Computed values

compound & space group & system & method & remark & ionization potential (IP) [eV] & expt. \\
\hline
SrTiO$_3$(10$\bar{1}$1) slab & R$\bar{3}$, no. 148 & 8.9 Å thin film & PBEsol & - & 4.68 & SrTiO3 (cubic perovskite, Pm-3m): ionisation energy 7.5 eV ((001) face, photoelectron spectroscopy) \\
AcOCl(1 0 0) slab & P4/nmm, no. 129 & 8.4 Å thin film & PBEsol & - & 5.31 & - \\
BaTiO3 & P21/m & (001) surface, 6.3 Å film & HSE06 & - & 6.10 & - \\
rock-salt LiI(1 1 0) slab & - & 4.2 Å thin film & PBEsol & - & 5.96 & LiI (Fm-3m): ionisation energy 7.3 eV (photoemission threshold) \\
Cd$_2$SeTe(1 0 0) slab & P4/nmm, no. 129 & 8.3 Å thin film & vdW-DF3-opt2 & - & 5.04 & - \\
Ba$_2$CaUO$_6$(0 1 0) slab & P2$_1$/c, no. 14 & 6.1 Å thin film & HSE06 & - & 5.34 & - \\
BaMgO$_2$(0 1 0) slab & Pnma, no. 62 & 8.7 Å thin film & HSE06 & - & 4.48 & - \\
Li$_2$SeI$_6$ & R$\bar{3}$, no. 148 & 2D slab, layer count 3 & LDA & - & 6.47 & - \\
HgPtCl$_6$ & C2/m, no. 12 & 2D slab, layer count 3 & r2SCAN & - & 6.93 & - \\
CrPS$_3$Te & C2/m, no. 12 & 2D slab, 1L & HSE06 & - & 6.59 & - \\
CaLaPTe & R3m & (11-20) surface, 10.8 Å film & LDA & - & 4.04 & - \\
SrCaCu$_2$P$_2$(11$\bar{2}$0) slab & P$\bar{3}$m1, no. 164 & 8.0 Å thin film & HISS & doubtful: this k-mesh is coarse for a metal & 3.86 & - \\
ScOBr & - & neutral antisite scandium on the bromine sublattice in a sheet, supercell size: 24 atoms & HSE06 & doubtful & 2.96 & - \\
Pb$_2$SnSSe$_2$(1 0 0) slab & Imm2, no. 44 & 8.5 Å thin film & MS-PBEl & - & 4.37 & - \\
Zr$_2$TiS$_4$Se$_2$ & Cm, no. 8 & 2D slab, 1L & rVV10 & - & 5.98 & - \\
In4P3As & - & (11-20) film, about 10 Å thick ({110} on the underlying cubic axes) & PBEsol+D3(BJ) & - & 5.05 & - \\
K2PdS2 & Immm & (100) surface, 10.8 Å film & r2SCAN & - & 2.90 & - \\
MgSe$_2$(0 1 0) slab & C2/m, no. 12 & 8.9 Å thin film & HISS+SOC & - & 5.63 & - \\
RbScS2 & - & (11-20) film, about 10 Å thick, with K for the outermost Rb & LDA & - & 4.60 & - \\
Pb$_4$S$_3$Se(0 1 0) slab & P2$_1$/m, no. 11 & 10.5 Å thin film & HSE06 & - & 4.88 & - \\
CsInBr$_2$(0 0 1) slab & C2/c, no. 15 & 10.0 Å thin film & mTASK & - & 4.56 & - \\
Al4CO4 & Cmc21 & (110) surface, 9.6 Å film & r2SCAN & - & 4.13 & - \\
BaOsF6 & R-3m & (11-20) surface, 11.3 Å film & HSE06 & - & 6.51 & - \\
NbS$_3$-I & P$\bar{1}$, no. 2 & 2D slab, 1L & r2SCAN+D3(BJ) & - & 5.06 & - \\
β-TeI & - & 2D slab, 1L & HSE06+D3(BJ) & - & 6.38 & - \\
In$_2$Sb$_4$Te$_9$ & Cm, no. 8 & 2D slab, 1L & r2SCAN+D3(BJ) & doubtful & 5.28 & - \\
InGa2TeSe2 & Cm & sheet, 2 layers & vdW-DF-cx & doubtful & 5.05 & - \\
ZrSe2Cl2 & C2/m & sheet, 2 layers & LDA & - & 5.99 & - \\
BaSrAgBi(1 1 0) slab & F$\bar{4}$3m, no. 216 & 11.5 Å thin film & LDA & - & 3.21 & - \\
SrCuTaS$_4$(0 1 0) slab & P2$_1$/m, no. 11 & 8.3 Å thin film & HSE06 & - & 6.41 & - \\
Zr$_3$TiSe$_8$ & R$\bar{3}$m, no. 166 & 2D slab, layer count 2 & r2SCAN+D3(BJ) & - & 5.79 & - \\
GaBNP & - & neutral N vacancy in a sheet, 32-atom cell & HISS & doubtful & 4.62 & - \\